DFT results

Q: What does DFT (r2SCAN) give for F at the O position in rutile-type zirconia (space group P42/mnm) (25% F)?
A: The lattice constant a is 5.098 Å, the c is 3.131 Å, the avg. dopant–NN distance (3 neighbors) is 2.299 Å and the relative change in mean atomic volume is 4.983 %.

Task: estimate the DFT (r2SCAN) result for Bi substituting for Sb in LaAuSb (space group P63/mmc) (1 in 12).
Answer: lattice constant a 4.695 Å, c 17.14 Å, avg. dopant–NN distance (3 neighbors) 2.935 Å and relative change in mean atomic volume 0.441 %

Task: estimate the DFT-PBEsol result for a (110) film of Hf4C3N (about 11 Å thick ({100} on the underlying cubic axes)).
Answer: lattice constant a 4.580 Å, b-axis lattice constant 9.181 Å, mean nearest-neighbour distance 2.224 Å and geometric thickness (center to center of the outermost atoms) 9.227 Å

Q: What does DFT (r2SCAN) give for Cl substituting for S in MgCdSSe (space group Pmc21) (1 in 8)?
A: The lattice constant a is 4.238 Å, the b-axis lattice constant is 7.257 Å, the c is 6.823 Å, the avg. dopant–NN distance (4 neighbors) is 2.724 Å and the relative change in mean atomic volume is 2.045 %.

Q: What does DFT (r2SCAN) give for B at the C position (site 1 of 2) in Hf5C4O (space group C2/m) (1 in 12)?
A: The lattice constant a is 10.83 Å, the b-axis lattice constant is 3.274 Å, the c is 8.019 Å, the avg. dopant–NN distance (6 neighbors) is 2.319 Å and the relative change in mean atomic volume is 0.802 %.

Q: What does DFT-PBEsol give for Cu at the Ni position (next to 4 Mn and 8 Ni) in Mn2Fe2Ni3 (space group I4mm) (16.7% Cu) (remark: doubtful)?
A: The lattice constant a is 2.444 Å, the c is 24.69 Å, the avg. dopant–NN distance (12 neighbors) is 2.481 Å and the relative change in mean atomic volume is 1.133 %.

Q: What does DFT (r2SCAN) give for Ga at the Sn position in HgSnSe (space group P3m1) (1 in 9)?
A: The lattice constant a is 4.186 Å, the c is 5.574 Å, the avg. dopant–NN distance (6 neighbors) is 2.829 Å and the relative change in mean atomic volume is -3.071 %.

Task: estimate the DFT (r2SCAN) result for Ba3Al5 (space group P63/mmc).
Answer: lattice constant a 6.019 Å and c 14.94 Å

Task: estimate the DFT-PBEsol result for a (0001)-oriented slab of Cr2Mn (about 12 Å thick ({111} on the underlying cubic axes)).
Answer: lattice constant a 3.935 Å, mean nearest-neighbour distance 2.311 Å and geometric thickness (center to center of the outermost atoms) 10.89 Å

Task: estimate the DFT (r2SCAN) result for Cl substituting for Te in MgHgTe2 (space group I-42d) (1 in 20).
Answer: lattice constant a 6.527 Å, c 13.11 Å, avg. dopant–NN distance (4 neighbors) 3.090 Å and relative change in mean atomic volume 0.878 %

Task: estimate the r2SCAN+D3(BJ) result for InGa3Se3S (space group R3m).
Answer: lattice constant a 3.774 Å and c 48.57 Å

Task: estimate the DFT-PBEsol result for a (110) film of Pd2AuBi (about 9 Å thick).
Answer: lattice constant a 4.645 Å, b-axis lattice constant 6.569 Å, mean nearest-neighbour distance 2.776 Å and geometric thickness (center to center of the outermost atoms) 7.496 Å

Q: What does DFT-PBEsol give for a Co substitutional in chromium (space group Im-3m) (3.12% Co)?
A: The lattice constant a is 2.816 Å, the avg. dopant–NN distance (8 neighbors) is 2.458 Å and the relative change in mean atomic volume is 0.105 %.

Task: estimate the DFT (r2SCAN) result for Ge at the Al position (site 3 of 7) in Al7As2Sb5 (space group R3m) (1 in 21).
Answer: lattice constant a 4.286 Å, c 73.06 Å, avg. dopant–NN distance (4 neighbors) 2.673 Å and relative change in mean atomic volume 0.519 %

Q: What does r2SCAN+rVV10 give for Si2S (space group P21/m)?
A: The lattice constant a is 3.887 Å, the b-axis lattice constant is 3.467 Å, the c is 9.611 Å, the calculated density is 2.310 g/cc, the mean nearest-neighbour distance is 2.216 Å and the mean interatomic distance between sulfur and its 2 nearest neighbouring atoms is 2.183 Å.

Q: What does DFT (r2SCAN) give for In4GaAl3N8 (space group Pm)?
A: The lattice constant a is 7.876 Å, the b-axis lattice constant is 3.307 Å and the c is 7.968 Å.

Q: What does DFT (r2SCAN) give for YNi3Si3 (space group I4/mmm)?
A: The lattice constant a is 3.949 Å and the c is 24.35 Å.

Task: estimate the DFT (r2SCAN) result for Sc3InN2 (space group P63/mmc).
Answer: lattice constant a 3.236 Å and c 20.04 Å

Q: What does DFT-PBEsol give for P at the Se position in zinc aluminum selenide (space group I41/amd) (1 in 32)?
A: The lattice constant a is 7.445 Å, the c is 10.55 Å, the avg. dopant–NN distance (4 neighbors) is 2.400 Å and the relative change in mean atomic volume is -0.346 %.

In experiments on KMnF3 (Pnma), a = 5.888 Å (10 K, neutron powder diffraction, on the paper's own axes).
Q: What does DFT (r2SCAN) give for potassium manganese fluoride (space group Pnma) (remark: not the ground state)?
A: The lattice constant a is 5.894 Å, the b-axis lattice constant is 8.354 Å and the c is 5.915 Å.

Task: estimate the DFT (r2SCAN) result for Cd at the Al position in Hf3AlN (space group Cmcm) (1 in 6).
Answer: lattice constant a 3.312 Å, b-axis lattice constant 11.39 Å, c 8.893 Å, avg. dopant–NN distance (8 neighbors) 2.919 Å and relative change in mean atomic volume 0.927 %

Q: What does DFT (r2SCAN) give for Al2PAs (space group P-4m2)?
A: The lattice constant a is 3.941 Å and the c is 5.572 Å.

Q: What does DFT (r2SCAN) give for Sc at the Ga position in wolframite-type gallium tantalate (1 in 4)?
A: The lattice constant a is 4.645 Å, the b-axis lattice constant is 5.609 Å, the c is 5.001 Å, the avg. dopant–NN distance (6 neighbors) is 2.087 Å and the relative change in mean atomic volume is 2.439 %.

Task: estimate the DFT (r2SCAN) result for MgNb2Ir3 (space group P4/mmm).
Answer: lattice constant a 2.955 Å and c 10.74 Å

Task: estimate the DFT-PBEsol result for a (100)-oriented slab of CuZn2Al (about 9 Å thick (on the ordered crystal's own axes)).
Answer: lattice constant a 4.895 Å, b-axis lattice constant 5.242 Å, mean nearest-neighbour distance 2.592 Å and geometric thickness (center to center of the outermost atoms) 6.709 Å

Task: estimate the DFT (r2SCAN) result for Ru substituting for Rh in RhCo4 (space group P-6m2) (16.7% Ru).
Answer: lattice constant a 2.556 Å, c 20.32 Å, avg. dopant–NN distance (12 neighbors) 2.577 Å and relative change in mean atomic volume -0.068 %

Task: estimate the rVV10 result for Nb2Mo2S3Se5 (space group P3m1).
Answer: lattice constant a 3.381 Å and c 25.51 Å

Task: estimate the DFT-PBEsol result for In2Al4PSb5 (space group P1).
Answer: lattice constant a 4.367 Å, b-axis lattice constant 7.559 Å and c 11.51 Å

Q: What does DFT (r2SCAN) give for Sn at the Ti position in CuTi2Te4 (space group I41/amd) (1 in 8)?
A: The lattice constant a is 8.092 Å, the c is 11.42 Å, the avg. dopant–NN distance (6 neighbors) is 2.980 Å and the relative change in mean atomic volume is 1.851 %.

Task: estimate the DFT-PBEsol result for TiFeCo4 (space group F-43m) (remark: doubtful).
Answer: lattice constant a 6.509 Å

Task: estimate the DFT (r2SCAN) result for W at the Ta position in TaFeSi (space group Pnma) (1 in 8).
Answer: lattice constant a 6.131 Å, b-axis lattice constant 3.711 Å, c 6.886 Å, avg. dopant–NN distance (16 neighbors) 2.864 Å and relative change in mean atomic volume -0.795 %

Task: estimate the DFT-PBEsol result for Mn at the Ti position (4-fold site) in Ti8C4N (space group R-3m) (1 in 16).
Answer: lattice constant a 6.008 Å, c 14.45 Å, avg. dopant–NN distance (4 neighbors) 1.999 Å and relative change in mean atomic volume -2.046 %